1. HfNiSi3 [P2/m], -0.8% biaxial strain in the (100) plane: hybrid DFT (HSE06) mean atomic volume 14.5 Å³ per atom
2. rhombohedral PtCoNi2Si8 [R-3m, No. 166], 6 GPa: HSE03 mean atomic volume 13.1 Å³ per atom
3. La2O3 [Pnma]: PET-MAD-S 1.6 (machine-learned potential) mean atomic volume 15.6 Å³ per atom [lab value: La2O3 (Ia-3): volume = 18.62 Å³/atom (diffraction)]
4. hexagonal EuHgPb [P63mc, No. 186]: DFT (r2SCAN) mean atomic volume 29.1 Å³ per atom